| formula | space group | system | experimental value | theory | remark | result |
|---|---|---|---|---|---|---|
| low-density amorphous structure of InGaZnO₄ at 5.24 grams per cubic centimetre | - | O atom (bonded to 2 In and 1 Zn at 1.97 to 2.13 Å), undefected host, quenched structure no. 7 | - | r2SCAN | such values missed their lab check; a learned potential made the glass | C_Q(¹⁷O) 4.33 MHz; asymmetry parameter η of the electric field gradient tensor 0.33 |
| SiF₂N(CH₃)₂ on Si-terminated NiSi₂(111) | - | - | - | rev-vdW-DF2 | this method missed its lab check | E_f vs. CH₄(g), NH₃(g), SiH₄(g), HF(g) and H₂(g) -2.01 eV |
| monoclinic HfO2 | P21/c | C on O's site, on the O site with 3 Hf neighbours at a mean 2.08 Å, net spin 1 μB at charge +5 and 0 μB at charge +4 | - | r2SCAN | it has rearranged away from the named sites; one charge is never the lowest (negative U); this method missed its lab check | (4+/5+) CTL above the VBM 0.57 eV; (4+/5+) CTL below the CBM 4.02 eV |
| amorphous InGaZnO_x (In/Ga/Zn molar ratio 10/1/1) | - | 10 O atoms (those within 4 Å of the defect) at an O vacancy (charge 0; the missing O was bonded to 3 In; nearest metals In at 1.4 Å, In at 2.1 Å, In at 2.2 Å, In at 3.2 Å and In at 3.6 Å) | - | r2SCAN | not checked against measurements; a learned potential made the glass | average initial-state O 1s core-level binding energy shift relative to the same atoms in the defect-free structure -0.01 eV |
| an isolated pair of neutral Sr and Hf atoms | - | lowest electronic state found, relative to the separate atoms | - | scalar-relativistic CCSD(T) | not checked against measurements | E_int at R = 1 Å 225.1 eV |
| the gas-phase dissociative ionization e⁻ + Sn(SH)3 → Sn(SH)2⁺ + SH + 2 e⁻ | - | - | - | r²SCAN-D4//ωB97X-D3(BJ) | not checked against measurements | reaction threshold energy from thermochemistry at 0 K 10.05 eV |
| the gas-phase dissociative ionization e⁻ + AlF3(SMe2) → AlF3 + Me2S⁺ + 2 e⁻ | - | - | - | B2GP-PLYP-D3(BJ)//ωB97X-D3(BJ) | not checked against measurements | reaction threshold energy from thermochemistry at 0 K 9.82 eV |
| free-standing (011) slab of polar orthorhombic (Pca21) ZrO₂ with 8 cation layers | - | polar axis: c, cell area: 38 Å², adsorbed H₂O: 2 per face, H⁺ moved from positive to negative face: 1 | - | LDA on r²SCAN+rVV10 geometries | not checked against measurements; sensitive to the arrangement of H | vacuum level difference between the polar faces (positive minus negative) 1.00 eV |
| hydrogenated amorphous silicon nitride (SiN:H) with 20% H (modelled as Si44N62H26) | - | one H2 molecule, at one cell's bottleneck, in a ring of 10 Si and 10 N atoms, centred 1.52 Å from the nearest atom of the undisturbed glass, closest contact H to H 1.73 Å, at the transition state | - | r²SCAN+rVV10 | the glass is a bond-switching model | highest harmonic eigenfrequency of the guest with the glass immobilised 4370 1/cm; rigid-host harmonic frequency ω of guest mode 2 (in descending order of frequency) 900 1/cm; 3rd highest harmonic eigenfrequency of the guest with the glass immobilised 640 1/cm; 4th highest harmonic frequency of the guest (host atoms fixed) 510 1/cm; 5th highest harmonic frequency of the guest (host atoms fixed) 420 1/cm |
| hexagonal La₂O₃ | - | V_O, 6-coordinate O site, mean O–La bond length 2.73 Å, spin-only moments 0 μB (charge +2) and 1 μB (charge +1), charge +2 in a higher-lying local minimum | - | DD-r²SCAN | the host also self-traps holes; such values missed their lab check | E_em^vert (h⁺ capture, initial q = +1) 2.59 eV; vertical valence-band-to-defect transition energy, initial charge +2 4.53 eV |
| amorphous carbon-doped silicon oxide (SiCOH) with a methyl/Si molar ratio of one third (represented by Si₃₀C₁₀O₅₅H₃₀) | - | one Ne atom | - | rev-vdW-DF2 on r²SCAN+rVV10 geometries | not checked against measurements; the glass is a bond-switching model | activation energy for permeation, from the gas phase to the top of the easiest path through the glass (median of 5 cells) 0.21 eV; migration barrier from the lowest-energy site to the highest saddle point on the most favorable path through the glass, median across 5 simulation cells 0.31 eV |
| ZrCu2Zn | Fm-3m | - | a = 6.18 Å (diffraction) | r2SCAN | - | a 6.161 Å |
| interfacial S in the Ru(0001)/Ti-TiN(111) coincidence interface (Ti-terminated TiN) | - | interfacial solute density of one atom per 1.01 nm², 16:13 surface cells in coincidence at 13.9°, TiN side strained by 0.3% and 0.3% | - | PBEsol | not checked against measurements; an idealized interface, with no sites tried inside the TiN | segregation energy at the most stable site, relative to a substitutional site in bulk Ru (negative = favorable segregation) -1.88 eV |
| clean α-Al₂O₃(0001) | - | surface O atom (bonded to 2 Al, and to Hf of the adsorbate; 0.1 Å above the adsorbate-free surface's top heavy atom) beside the adsorbed product of the step HfCl4 → HfCl3* + Cl*, adsorbed at a surface density of 0.73 × 10¹⁴ per cm² | - | r²SCAN on r²SCAN+rVV10 geometries | the product may have lower forms | initial-state Bader charge of O (no core hole) -1.55 e; final-state Bader charge of O, including the core-hole charge -0.90 e |
| gas-phase reaction Al(OEt)3 → AlH(OEt)2 + MeCHO | - | - | - | ωB97M-V//PBE0-D3(BJ) | not checked against measurements; the saddle lies below the separated products | one-step activation enthalpy at 298 K 162.3 kJ/mol; activation Gibbs energy ΔG‡ at 298 K and 1 bar for a single step 163 kJ/mol; activation Gibbs energy ΔG‡ at 500 K and 1 bar for a single step 162 kJ/mol; activation Gibbs energy ΔG‡ at 700 K and 1 bar for a single step 160 kJ/mol |
| fragmentation of surface-bound SiClOCH(CH₃)₂ into surface-bound CH₃CH(CH₃)O and SiCl on the Si-terminated (021) plane of C49-type TiSi₂ (a shortest, b longest) | - | - | - | harmonic transition-state theory on r²SCAN+rVV10//rev-vdW-DF2 | the same calculation in rev-vdW-DF2 missed its lab check on barriers | log10 of the forward rate coefficient in s⁻¹ at 200 °C 7.7; log10 of the forward rate coefficient in s⁻¹ at 300 °C 8.5; log10 of the forward rate coefficient in s⁻¹ at 400 °C 9.1; log10 of the backward rate constant in site⁻¹ s⁻¹ at 300 °C and unit coverages 2.5 |